Calculated properties

We ran HSE06 on LiHfI4 [P-1] and found that its computed band gap is 1.1 eV.
When γ-Fe2WO6 is calculated with r²SCAN+U, the volume is 11 Å³ per atom. In experiments on it, the volume is 10.59 Å³/atom (diffraction).
When BaSO4 [Cmcm] is calculated with PBE, the computed least direct gap is 5.71 eV.
When potassium hexafluoroplatinate(V) [R-3] is calculated with r²SCAN, the volume is 14 Å³ per atom.
When VAsO4 [Cmmm] is calculated with r²SCAN+U, the formation energy is -1.9 eV per atom.
When ScZr2 [I4/mmm] is calculated with PBE, the formation energy is 0.0 eV per atom.
We ran r²SCAN with independent particles and HSE06's gap, at long wavelengths on barium metatantalate [P-31m] (gap: HSE06, wavelength: 589, thickness: 500) and found that its long-wave refractive index by independent particles is 1.91 and its long-wave birefringence by independent particles is 0.061.
We ran r²SCAN on NaLi3Ba [Cm] and found that its magnetic moment is 0.0 μB per atom.